Calculated properties

With PBEsol, we obtain for NbFeIrNi (#47) (spins 120° spiral) a magnetic moment of 0.0 μB/atom.
With v2-sregTM, we obtain for UNCl (uranium nitride chloride) (#129) (+3% uniaxial strain along [001]) a magnetic moment of 0.7 μB/atom.
Calculations on TiWCo9Cu (#160) (+0.75% uniaxial strain along [1-100]) with PBEsol yield a magnetic moment of 0.7 μB/atom.
With LDA, we obtain for Ag2FeSnS4 (#42) a magnetic moment of 0.0 μB/atom.
Calculations on Ti5Co4Pt (P4/mmm) with PBEsol yield a magnetic moment of 0.2 μB/atom.
With SOGGA11, we obtain for Cr7Pt (#139) (remark: doubtful) a magnetic moment of 0.4 μB/atom.
Calculations on CoAg6 (#166) with LDA yield a magnetic moment of 0.2 μB/atom.
With PBEsol, we obtain for UCu2Ge2 (#129) a magnetic moment of 0.5 μB/atom. When UCu2Ge2 (I4/mmm) is measured, the saturation moment per atom is 0.348 μB (single crystal, 2 K, SQUID magnetometry).
With r2SCAN, we obtain for FeBi2F8 (#12) (+0.5% biaxial strain in the (001) plane) a magnetic moment of 0.4 μB/atom.
Calculations on Mn2IrRu2PtAl2 (#115) (on the lattice of Mn2IrCo2PtAl2) with LDA yield a magnetic moment of 0.9 μB/atom.
Calculations on MnFeS2 (P-4m2) with rev-vdW-DF2 (remark: doubtful) yield a magnetic moment of 0.3 μB/atom.
Calculations on TaCo (#221) with HISS (remark: not the ground state) yield a magnetic moment of 1.0 μB/atom.